With SevenNet-0 (machine-learned potential), we obtain for La3Si2N3O4 in I-4m2 a wavenumber of the lowest-lying optical phonon at the Brillouin zone centre (negative if imaginary) of 90.96 1/cm.
With PBEsol, we obtain for Ni3CuAl4 in R-3m a volume per atom of 12.0 Å3/atom.
Calculations on a sheet of LiVI4 with LDA (remark: not the ground state; doubtful) yield an electronic density of states near the Fermi level (within about 0.4 eV) of 0.600 states/eV per atom.
With PBEsol, we obtain for ordered Ta$_{1.5}$Nb$_{0.5}$O$_5$ in Cm (-1.5% (100) biaxial strain) a longest Nb–X distance (X = first-shell neighbor) of 2.239 Å and an out-of-plane strain normal to (100) of 1.899 %.
With PBEsol, we obtain for Al$_2$Co$_3$Ru$_3$ in P-6m2 an electronic density of states near the Fermi level (within about 0.2 eV) of 1.246 states/eV per atom, a spin polarization around the Fermi energy of -12.03 % and a maximum spin magnetic moment on a single atom of 0.887 μB.
Calculations on wurtzite Si$_{0.5}$Ge$_{0.5}$ (+1.6% (10-10) biaxial strain) with Tersoff (force field) (remark: without LO-TO splitting) yield a highest Γ-point phonon frequency of 441 1/cm. As measured, Si0.5Ge0.5 (diamond-type random alloy, Fd-3m) has a highest zone-centre phonon of 490 cm⁻¹ (film, 300 K, Raman scattering).
With PBE, we obtain for Nb$_2$Ta$_2$C$_2$TeS in Pmm2 (uniaxial [010] strain of +2%) a calculated energy gap of 0.00 eV.
With PBE, we obtain for ordered Mg$_{0.75}$Zn$_{0.25}$Te in P-43m (+2% (111) biaxial strain) a harmonic average of the effective mass of holes over crystal directions of 0.345 m_e, an E$_{strained}$ − E$_{unstrained}$ of 5.411 meV atom⁻¹ and an average in-plane stress (σ$_{xx}$ + σ$_{yy}$)/2 (tensile > 0) of 1.295 GPa.
Calculations on HfAl$_2$PbO$_6$ in P4/mmm with SCAN yield a formation enthalpy of -2.82 eV atom⁻¹.
Calculations on Hg$_5$S$_3$SeTe in Imm2 with SCAN yield a calculated energy gap of 0.00 eV.
Calculations on Hf$_2$ScKO$_6$ in P4/mmm with revTPSS (remark: doubtful: it includes the strain energy of another functional's geometry) yield a formation enthalpy of -2.99 eV atom⁻¹.
Calculations on BiSnNi$_3$ in P-6m2 with PBE yield a formation enthalpy of 0.02 eV atom⁻¹.